Calculated properties

Calculations on TiSnS2 (No. 166) with r²SCAN yield a volume per atom of 21.3 Å3/atom.

With r2SCAN+U, we obtain for distorted infinite-layer CaFeO2 a volume per atom of 12.8 Å3/atom. In experiments on CaFeO2 (P4/mmm), the volume is 12.69 Å³/atom (diffraction).